{"formula": "TiO2 (titania)", "sg": "R3, rhombohedral", "xc": "r²SCANh", "mean atomic volume [Å^3/atom]": 9.3, "measured": "TiO2 (P42/mnm): volume 10.39 Å³/atom (diffraction)"}
{"formula": "SnGa2Se3", "sg": "R3m, rhombohedral", "xc": "r²SCAN+rVV10", "calculated Kane parameter E_p for the transition across the lowest direct bandgap [eV]": 2.48}
{"formula": "ordered Ge0.75Si0.25O2", "sg": "Cmmm, orthorhombic", "xc": "PBEsol", "elastic shear modulus [GPa]": 148, "E-modulus [GPa]": 370}
{"formula": "CuAg2PSe4", "sg": "Pmn21, orthorhombic", "xc": "r2SCAN", "calculated electronic band gap [eV]": 0.70}
{"formula": "SnRbF3", "sg": "Pnma, orthorhombic", "xc": "DD-r²SCANH with spin-orbit coupling", "calculated electronic band gap [eV]": 6.35}
{"formula": "Lu3Au3Sb4", "sg": "I-43d", "case": "temperature: 300", "xc": "derived from AMSET without the carriers' screening of phonons (r²SCAN's bands fitted to HSE06's, with spin-orbit coupling), and from the phonons' Boltzmann equation (r²SCAN+rVV10)", "maximum p-type thermoelectric figure of merit at 600 K (κ_L scaled from 300 K)": 2.38}
{"formula": "Rh3YO6", "sg": "C2/m, monoclinic", "xc": "r2SCAN", "mass density [g/cc]": 6.61, "energy above the convex hull of competing phases [meV/atom]": 62, "crystal binding energy relative to isolated atoms [eV/atom]": 5.36}
{"formula": "monoclinic AlGaO3", "case": "temperature: 300, grain: 20", "xc": "Boltzmann equation in PET-MAD, on a structure that the potential relaxed and DFT didn't", "average lattice thermal conductivity at 300 K for a grain size of 20 nm (BTE, machine-learning potential) [W m-1 K-1]": 7.95}